DFT (PBEsol) predicts that Rb4ClBr3 (Pm-3m) (+1.2% uniaxial strain along [110]) has a lowest q = 0 optical phonon frequency ν_opt (minus sign if imaginary) of 31.61 cm⁻¹.
When In0.25Ga0.75As (alloy, F-43m) is measured, the band gap is 1.18 eV (film, strained on GaAs, optical measurement). DD-PBE0 gives ordered In0.25Ga0.75As (I-42m) a calculated electronic band gap of 0.54 eV.
HSE06 hybrid DFT predicts that ZnLaAsO (R-3m) has an average volume per atom of 19.5 A^3/atom.
DFT-LDA predicts that RbCsTe (F-43m) has an effective mass of electrons of 0.29 m₀.
PET-OMat-S (machine-learned potential) predicts that Ga2Ni5Fe (I4/mmm) has a bulk modulus K of 156 GPa.
DFT (PBEsol) gives Zr4TiAg (P4/mmm) a formation enthalpy of -0.03 eV/atom.
r2SCAN meta-GGA predicts that W3Ta4 (P6/mmm) has a phonon-induced electrical resistivity parallel to the basal plane at 300 K of 39.39 μΩ cm, a phonon resistivity ρph parallel to c at T = 300 K of 28.12 μΩ cm, a λep of 0.668 and an electron mean free path at 300 K of 5.353 nm.
rVV10 predicts that Ni4TeS3 (Pm) (remark: without LO-TO splitting) has a highest Γ-point phonon frequency of 334 cm⁻¹.
DFT-LDA gives PtLaAsO (P4/nmm) an average volume per atom of 17.8 A^3/atom.
When CuBS2 (I-42d) is measured, a = 5.044, c = 8.947 Å (powder X-ray diffraction). DFT (PBEsol) predicts that CuBS2 (I-42d) has a lattice parameter a of 4.946 Å, a lattice constant c of 9.012 Å, a D_calc of 4.172 g/cm^3, a mean distance to the closest neighbouring atom of 2.014 Å, a distance from boron to the closest atom in its first coordination shell of 1.938 Å and a longest B–neighbour distance in the first coordination sphere of 1.938 Å.
r2SCAN+D4 gives CdBa2F6 (P-3m1) (at the lattice parameters of Ba2MgF6) a static k value of 11.5.
r2SCAN meta-GGA predicts that Cd2MgC3N6 (C2/m) has an average distance from Mg to its 6 nearest neighbors of 2.206 Å and an average distance from Cd to its 6 nearest neighbors of 2.377 Å.
r2SCAN+rVV10 gives AuAgS (P21/m) ((100) biaxial strain, ε = +2%) a strain-induced change in total energy of 3.274 meV atom⁻¹ and an average in-plane stress (tensile positive) of 1.149 GPa.
r2SCAN meta-GGA gives AlGaPSb (Pmm2) a calculated lowest direct bandgap of 0.702 eV.
HSE06 hybrid DFT predicts that Ca2TiPtO6 (I4/m) has a D_calc of 6.152 g/cm^3, a mean distance to the closest neighbouring atom of 2.033 Å, a lattice parameter a of 5.388 Å, a lattice constant c of 7.794 Å and an average distance from Ca to its 12 nearest neighbors of 2.729 Å.
vdW-DF2 predicts that InAl2P2Sb (P3m1) has a density of states N(E) averaged over approximately EF ± 0.2 eV of 0.117 states/eV per atom.
PET-MAD-S 1.6 (machine-learned potential) predicts that NaFeS3 (R-3) (+1% biaxial strain in the (0001) plane) (remark: doubtful: it relaxed to a cell whose proportions differ from the given one's by over 8%) has a lowest q = 0 optical phonon frequency ν_opt (minus sign if imaginary) of 55.43 cm⁻¹.
r2SCAN meta-GGA gives NiWHf2 (P4/mmm) (at the lattice parameters of Ti2WNi) a density of states N(E) averaged over approximately EF ± 0.2 eV of 0.721 states/eV per atom and a Fermi-surface average of vF of 4.300 10⁵ m/s.
Experiment gives MoTe2 (P63/mmc) a volume of 24.96 Å³/atom (diffraction). rVV10 gives 3R-MoTe2 (R3m) an average volume per atom of 26.6 A^3/atom.
MACE-MPA-0+D3(BJ) (machine-learned potential) predicts that Na2RbSbO4 (I-42m) has a C44 of 19.52 GPa, a Hill-averaged Poisson ratio of 0.307, a longitudinal acoustic velocity (polycrystalline average) of 4.255 km/s, an aggregate shear-wave velocity VS of 2.247 km/s and a Debye temperature ΘD from the average sound velocity of 290.4 K.
DFT-LDA predicts that Hf3TaS6TeSe (Cm) (remark: doubtful: it includes the strain energy of another functional's geometry) has an energy of mixing ΔE_mix (reference states: Hf3TaS6Se2 and Hf3TaS6Te2, both in space group C2/m) of 1.853 meV atom⁻¹.
revTPSS gives Ca2CN2F2 (P-3m1) a formation enthalpy of -2.20 eV/atom.
r2SCAN meta-GGA predicts that Sn2AlAg3Sr6 (C2) (uniaxial strain ∥ [001]: +2%) (remark: without LO-TO splitting) has a highest Γ-point phonon frequency of 216 cm⁻¹.
DFT (PBEsol) predicts that InSn3Au2 (P-6m2) (remark: without LO-TO splitting) has a highest Γ-point phonon frequency of 141 cm⁻¹.
DFT (PBEsol) predicts that LuK2RbBr6 (R3) has a formation enthalpy of -1.92 eV/atom.
MACE-MPA-0 (machine-learned potential) gives Be2Na2AsP (Imma) a formation enthalpy of -0.42 eV/atom.
PET-OMat-S (machine-learned potential) predicts that NiPtV6 (Pm-3) has a formation enthalpy of -0.29 eV/atom.
DFT (PBEsol) gives Si5C3 (I-42m) (uniaxial strain ∥ [001]: -1.5%) a strain-induced change in total energy of 1.941 meV atom⁻¹ and a uniaxial stress (tension positive) of -3.204 GPa.
DFT (PBEsol) predicts that Zn2Mg2S3Te (R3m) (ε_biax = +1.5% in the (0001) plane, all other strains zero) (remark: without LO-TO splitting) has a highest Γ-point phonon frequency of 378 cm⁻¹.
DFT-LDA predicts that H2SO4 (C2/c) (at 3 GPa) has a lowest q = 0 optical phonon frequency ν_opt (minus sign if imaginary) of 43.81 cm⁻¹.
In the lab, unstrained AuCaSb (P63/mmc) shows a volume of 23.85 Å³/atom (diffraction). DFT (PBEsol) predicts that AuCaSb (P63mc) (uniaxial strain ∥ [1-100]: +1.2%) has an average volume per atom of 23.8 A^3/atom.
As measured, unstrained ZnSe (F-43m) has a band gap of 2.71 eV (direct). DFT-LDA predicts that zincblende ZnSe (under +1.12% shear between [110] and [001]) has a calculated lowest direct bandgap of 1.005 eV.